DFT results

CH₇N₇O₄ [#7], +1.2% (001) biaxial strain
functional: r2SCAN+D4
calculated smallest direct gap: 2.776 eV

C₇H₅As [#7]
functional: evGW0@r2SCAN
calculated smallest direct gap: 5.319 eV

magnesium tin fluoride MgSnF₆ [#163]
functional: r2SCAN meta-GGA
calculated smallest direct gap: 6.107 eV

β-SbO2 [C2/c]
functional: HSE06 hybrid DFT
calculated smallest direct gap: 3.470 eV
lab value: SbO2 (Pna21): band gap 3.26 eV (powder, UV-vis absorption at room temperature)

cubic perovskite KNbO₃
functional: DD-r2SCANH
calculated smallest direct gap: 3.996 eV

ordered Al₀.₇₅In₀.₂₅SF [#156]
functional: GAM
calculated smallest direct gap: 3.877 eV

zirconium titanium tin selenide Zr₂TiSn₂Se₁₀ [#156], uniaxial strain ε = -0.8% along [1-100]
functional: MVS
calculated smallest direct gap: 0.473 eV

K3 Mg1 O12 Sb3 Zn2 [#5]
functional: HSE06 hybrid DFT
calculated smallest direct gap: 3.982 eV

Ge2SeTe [Cm], -1.5% biaxial strain in the (001) plane
functional: HSE06 hybrid DFT
calculated smallest direct gap: 0.892 eV
energy relative to the unstrained cell: 2.283 meV/atom
mean in-plane stress, positive in tension: -0.931 GPa

ordered BeZn₀.₅Hg₂.₅S₄ [#5]
functional: HSE06 hybrid DFT
calculated smallest direct gap: 1.698 eV

Hf1 S5 Se1 Sn2 [#8]
functional: HSE06 hybrid DFT
calculated smallest direct gap: 1.850 eV

orthorhombic InVO₄
functional: DSH
calculated smallest direct gap: 6.437 eV